DFT results

Compound & Symmetry & Case & experiment & Theory & Remark & Result \\
\hline
cubic CdTe & - & - & formation enthalpy -92.5 kJ/mol (single crystal, 298 K) & DFT (r2SCAN) & - & formation energy -0.6 eV per atom \\
LiBH4 & Pnma & - & - & r2SCAN+D3 & - & volume 8 Å³ per atom \\
AuHf2 & I4/mmm, #139 & - & volume 20.19 Å³/atom (diffraction) & revPBE & - & volume 21 Å³ per atom \\
rhombohedral Sb2Te3 & R-3m, #166 & geometry optimized at the r²SCAN+rVV10 level & - & evGW0 & - & calculated least direct gap 0.46 eV \\
KVO3 & Pbcm & - & - & DFT (PBEsol) & - & electronic permittivity 3.34 \\
yellow-phase CsSnI3 & Pnma & - & volume 43.59 Å³/atom (300 K, diffraction) & DFT (PBE) & - & volume 47 Å³ per atom \\
normal spinel Al2MgO4 & - & - & static permittivity 8.4 (spinel, single crystal, 298 K, at 1 MHz) & r2SCAN+D3 & - & static dielectric constant 8 \\
OsO2 & P42/mnm, #136 & - & cohesive energy 5.47 eV per atom (heats of formation) & DFT (r2SCAN) & - & cohesive energy 5.61 eV per atom \\
CsMnBr3 & P63/mmc & - & C33 39.3 GPa (single crystal, 298 K, ultrasonic phase comparison), C44 2.9 GPa (single crystal, 298 K, ultrasonic phase comparison) & MS2 & - & elastic constant C33 38.7 GPa; elastic constant C44 2.8 GPa; elastic constant C66 8.3 GPa \\
Li2WO6Te & P21/c, #14 & - & volume 12.21 Å³/atom (293 K, diffraction) & AM05 & - & volume 12 Å³ per atom \\
alpha-Dy2S3 & - & single point on the r2SCAN geometry & band gap 1.77 eV (orthorhombic) & DD-RSH-CAM & 4f levels left out & calculated band gap 1.7 eV \\
chalcopyrite MgSiP2 & - & - & - & B3LYP & - & formation energy -0.6 eV per atom \\
rhombohedral InSe & - & - & - & PBE+D3 & - & volume 29 Å³ per atom \\
monoclinic Ti2Nd2O7 & P21, #4 & - & - & DFT-LDA & 4f levels left out & calculated least direct gap 2.89 eV \\
YRh2 & Fd-3m & - & a = 7.498 Å (MgCu2 type (C15)) & BEEF-vdW & - & lattice constant a 7.583 Å \\
rock-salt NaBr & - & - & zone-centre LO phonon 209 cm⁻¹ (infrared reflectivity oscillator fit) & r2SCANh & - & highest phonon at Γ with LO-TO splitting 208 cm⁻¹; LO phonon at Γ 208 cm⁻¹ \\
InI & Cmcm, #63 & - & - & HSEsol & - & calculated band gap 1.4 eV \\
Ba3MgTa2O9 & P-3m1 & - & volume 13.65 Å³/atom (diffraction) & revPBE+D3 & - & volume 14 Å³ per atom \\
L12-ordered Pt3Cr & - & - & saturation moment per atom 0.63 μB (spontaneous magnetization) & DFT (PBE) & - & magnetic moment 0.7 μB per atom \\
Sn2P2S6 & Pc & on the r2SCAN structure & - & G₀W₀@r2SCAN & - & calculated least direct gap 3.35 eV \\
Cs2HgSn3S8 & P212121 & - & - & revPBE & it relaxed far from the starting structure & formation energy -0.6 eV per atom \\
wurtzite CdSe & P63mc & - & C33 84.3 GPa, C44 13.2 GPa (at room temperature, on a single crystal), C66 14.5 GPa (wurtzite) & AM05 & - & elastic constant C33 80.3 GPa; elastic constant C44 13.7 GPa; elastic constant C66 15.5 GPa \\
matlockite-type PbBrF & - & - & - & revTPSS, Reuss's bound, as under hydrostatic pressure & - & bulk modulus 41 GPa \\
L12 Pt3Y & Pm-3m, #221 & - & formation enthalpy -347.6 kJ/mol (direct synthesis calorimetry) & vdW-DF3-opt2 & - & formation energy -1.0 eV per atom \\